Formula & Symmetry & Functional & Volume per atom [Å³ per atom] & lab value \\
\hline
K2NaGa3F12 & R-3m & r2SCAN & 14.6 & - \\
Hf4Co3Cu & Pmm2 & r2SCAN & 16.0 & - \\
K2Sr3Mn2P6O21 & P21 & r2SCAN+U & 14.2 & volume 14.26 Å³/atom (293 K, diffraction) \\
Cu3Ni2Sc & P6/mmm & r2SCAN & 13.1 & - \\
Ga2ZnFe5 & I4/mmm & r2SCAN & 12.5 & - \\
Ti2CoRhSb2 & Pm & r2SCAN & 17.9 & - \\
Cs6H2Br3Cl & C2/m & r2SCAN+rVV10 & 40.9 & - \\
Ru2MgY2 & Immm & r2SCAN & 21.1 & - \\